Calculated properties

Calculations on Ga2NP in Pmma with r²SCAN+D3(BJ) (remark: doubtful: the cells may differ in a second way, such as a distortion that only some of them made, so their differences needn't come from the stated change) yield a volume per atom of 15.6 Å³ per atom. Calculations on ruthenium tetraoxide in C2/c with r²SCAN+D3(BJ) (remark: doubtful) yield a harmonic mean of the directional hole effective masses of 4.444 mₑ. Calculations on KZn2BO3F2 in R32 with DFT-PBEsol yield a second-order elastic constant C13 of 8.27 GPa, a second-order elastic constant C33 of 7.30 GPa, a second-order elastic constant C44 of 8.40 GPa, a ν_VRH of 0.255, a longitudinal wave velocity of the polycrystalline aggregate of 3.581 km/s and a speed of sound (shear waves, polycrystal) of 2.054 km/s. Calculations on CoPt5 in C2/m with DFT-r2SCAN (remark: doubtful: it includes the strain energy of another functional's geometry) yield a ΔH_f of -0.08 eV atom⁻¹. With DFT-HSE06, we obtain for Mg7S2Se2Te3 in R3m (biaxially strained by -0.75% in the (11-20) plane) a volume per atom of 27.9 Å³ per atom. With DFT-HSE06, we obtain for MgHgZn2TeSe3 in Cm a calculated minimum direct energy gap of 1.744 eV and a harmonic mean of the directional hole effective masses of 0.303 mₑ. Calculations on gadolinium disilicate in C2/m with DFT-r2SCAN (remark: doubtful) yield a harmonic mean of the directional hole effective masses of 2.319 mₑ. With rev-vdW-DF2, we obtain for HfNbPt2S8 in P2/m a ΔH_f of -0.85 eV atom⁻¹. With DFT-r2SCAN, we obtain for NbNi2 in P6_3/mmc (biaxially strained by -1% in the (0001) plane) a lattice constant a of 4.713 angstrom, a cell parameter along the c axis of 7.806 angstrom, a calculated density of 9.301 g/cm^3, an average nearest-neighbor distance of 2.479 angstrom, a minimum first-shell coordination distance d_min of Ni of 2.335 angstrom and a longest Ni bond length in the first coordination shell of 2.386 angstrom. Calculations on Ca2SnI6 in R-3m with DFT (LDA) (remark: doubtful) yield a harmonic mean of the directional hole effective masses of 1.873 mₑ. Calculations on CaGeTe2 in Fd-3m with DFT-PBEsol yield a volume per atom of 28.8 Å³ per atom. With HSE06+D3(BJ), we obtain for InSnSe in R-3m (remark: doubtful: it includes the strain energy of another functional's geometry) a ΔH_f of -0.32 eV atom⁻¹. Calculations on Cu2PbSnSeTe3 in Ama2 with PET-OMat-S (machine-learned potential) (remark: without LO-TO splitting) yield a top zone-centre optical mode of 193 cm^-1. Calculations on cadmium difluoride in Pnma (with the lattice vectors of CaF2) with DFT-r2SCAN (remark: doubtful) yield a harmonic mean of the directional hole effective masses of 5.272 mₑ. Calculations on a two-dimensional (2D) nanosheet of Sn4Se3Te (biaxially strained in plane by +1.5%) with MACE-MPA-0 (machine-learned potential) yield an energy difference ΔE with respect to the unstrained lattice of 3.152 meV atom⁻¹ and an average in-plane stress (tensile positive) of 0.665 N/m. Calculations on W2MoReSe8 in Imm2 (+3% biaxial strain in the (010) plane, other dimensions held) with optB88-vdW yield a density of electronic states g(E) within roughly 0.4 eV on either side of the Fermi level of 0.287 states/eV per atom. With r²SCAN+rVV10, we obtain for Ru3Ge in Fm-3m (with the lattice vectors of Co3Ge) a density of electronic states g(E) within roughly 0.2 eV on either side of the Fermi level of 1.175 states/eV per atom and an avg. Fermi velocity v_F of 2.410 10⁵ m/s. With PET-OMat-S (machine-learned potential), we obtain for Cd4Sn4S2Te5Se in P2/m a volume per atom of 27.9 Å³ per atom. With GAM, we obtain for Pb4SnSe2Te3 in Imm2 (remark: doubtful: it includes the strain energy of another functional's geometry) a ΔH_f of -0.28 eV atom⁻¹. With SevenNet-0 (machine-learned potential), we obtain for Co3Al4 in I4/mmm (biaxially strained by +0.75% in the (001) plane) an energy difference ΔE with respect to the unstrained lattice of 0.783 meV atom⁻¹ and a direction-averaged in-plane stress σ_ip (positive for tension) of 1.393 GPa. With MACE-MPA-0 (machine-learned potential), we obtain for Co4Ag3Al in Cm (remark: without LO-TO splitting) a top zone-centre optical mode of 298 cm^-1. With HSE06@PBE, we obtain for hafnium zirconate in I4_1/a (biaxially strained by +0.5% in the (001) plane) a calculated minimum direct energy gap of 6.251 eV. Calculations on tungsten sulfide tetrabromide in P-1 (pressurized to 2 GPa) with r²SCAN+D3(BJ) (remark: doubtful) yield a harmonic mean of the directional hole effective masses of 1.277 mₑ. With SevenNet-l3i5 (machine-learned potential), we obtain for YNi2 in Fd-3m a volume per atom of 15.4 Å³ per atom. Experimentally, it has a volume of 15.04 Å³/atom (diffraction).